First-principles data

Hg₂Tl₄TeO (P2/m) | HSE | calculated band gap: 0.00 eV
K₂VBr₆ (C2/m) | HSE | calculated band gap: 1.80 eV
BaAlSiF(100) surface (P4/nmm), t_film = 12.6 Å | HISS | calculated band gap: 0.42 eV
TaTi₂C₃ (P3̄m1) | GGA-PBEsol | calculated band gap: 0.00 eV
CdHg₃Ge₂Te₈ (C2) | HSE | calculated band gap: 1.32 eV
PuZn₂ (Fd3̄m) | PBEsol+SOC | calculated band gap: 0.00 eV
CsRbK₂PdPtTe₄ (P1) | HSE | calculated band gap: 1.31 eV
perovskite SrHfS₃ (Pnma) | HSE | calculated band gap: 2.32 eV
NbTe2 (P-6m2), sheet, 2 layers | HSE06+D3(BJ) | calculated band gap: 0.00 eV [lab value: bulk NbTe2 (C2/m): band gap = 0 eV (a metal, no gap)]
PdPtF₈ (Imm2) | GGA-PBEsol | calculated band gap: 0.71 eV
Ta₅Mo₂, (0001) slab, approximately 13 Å thick, {111} in cubic notation, with tungsten replacing the outermost tantalum | r²SCAN | calculated band gap: 0.00 eV
Fe₂Ge, (110) slab, approximately 11 Å thick, with Mn on the outermost Fe sites | LDA | calculated band gap: 0.00 eV
MgZnPb₄Sn₄Te₁₀ (Pm) | SOGGA11-X | calculated band gap: 1.55 eV
CaPdAuGa₂, (100) slab, ~8 Å thick, indexed on the ordered crystal's axes, outermost Au replaced by Ag | HSEsol | calculated band gap: 0.00 eV
Ti₂Si₃C₅ (Cm) | GGA-PBEsol | calculated band gap: 1.18 eV
K4NaAt5 (R-3m), (11-20) surface, 5.0 Å film | r²SCAN | calculated band gap: 3.71 eV